Simulation summary

| Compound | Symmetry | Case | Method | Result | experimental value |
|---|---|---|---|---|---|
| Sc5S4Cl2 | P3m1 | - | anisotropic Eliashberg theory in r2SCAN | anisotropic Eliashberg Tc (r2SCAN, with any spin-orbit correction) 7.3 K | - |
| Gd1 O3 Ta1 | Amm2, No. 38 | - | DFT-r2SCAN | magnetic moment per atom 0.00 μ_B/atom | - |
| Co1 H6 Mg2 | Cm, No. 8 | - | DFT-r2SCAN | magnetic moment per atom 0.00 μ_B/atom | - |
| C1 N10 O6 Sc17 | C2/m, No. 12 | - | DFT-r2SCAN | magnetic moment per atom 0.00 μ_B/atom | - |
| Sc3S4 | C2/m | - | r2SCAN+rVV10 | formation energy -2.24 eV atom⁻¹ | - |
| Mo2 Ta1 | P4/mmm, No. 123 | - | DFT-r2SCAN | magnetic moment per atom 0.00 μ_B/atom | - |
| Cu1 Na1 O2 | Pmmn, No. 59 | - | r2SCAN+U | shear modulus 50 GPa; tensile modulus 123 GPa | - |
| Ca1 Cd1 O2 | P4/mmm, No. 123 | (110) surface | DFT-r2SCAN | surface formation energy 0.76 J m-2 | - |
| Ca2 Fe1 O6 Os1 | P21, No. 4 | - | r2SCAN+U | computed band gap 1.22 eV | Ca2 Fe1 O6 Os1 (P21/c): band gap = 1.2 eV |
| As2 Li3 Na3 | P21/m, No. 11 | - | DFT-r2SCAN | κL along the highest-κ direction at 300 K (r2SCAN, BTE) 1.69 W/mK | - |
| Bi1 Te3 Y4 | Pm-3m, No. 221 | - | DFT-r2SCAN | atomic volume 29.8 Å^3/atom | - |
| γ-Fe2SiO4 | - | - | PBEsol+DMFT at 600 K with no U on the anions | DMFT absorption onset (α = 5 μm⁻¹) in the insulating state 4.4 eV; DMFT absorption coefficient at 633 nm 0.0 per μm; DMFT-calculated reflectivity R at λ = 633 nm 10 %; Eg (paramagnetic, DMFT optics) 2.2 eV; solar-weighted absorptance of a 200 nm layer from dynamical mean-field theory 2 % | - |